DFT results

When olivine LiMnAsO4 is calculated with PBE+U, the largest spin moment on one atom is 4.640 μB.

When K2Te3 [Pnma, #62] is calculated with PW91 (remark: doubtful: the k-points may have missed a band edge, or a crossing of bands), the theoretical band gap is 0.7 eV.

We ran PBEsol on CdB2HfO6 [R-3] and found that its lattice constant a is 4.903 Å, its lattice constant c is 15.61 Å, its density is 6.264 g/cm³, its mean distance to the nearest neighbour is 1.545 Å, its shortest distance from O to its first shell of neighbours is 1.381 Å and its longest distance from O to its first shell of neighbours is 1.381 Å.

In experiments on unstrained BaCd2P2 (P-3m1), a = 4.402 Å (powder, Guinier X-ray diffraction). When BaCd2P2 [P-3m1, #164] ((11-20) biaxial strain, ε = +0.5%) is calculated with PBE, the lattice constant a is 4.465 Å, the lattice constant c is 7.639 Å, the density is 5.361 g/cm³, the mean distance to the nearest neighbour is 2.805 Å, the shortest distance from Ba to its first shell of neighbours is 3.272 Å and the longest distance from Ba to its first shell of neighbours is 3.283 Å.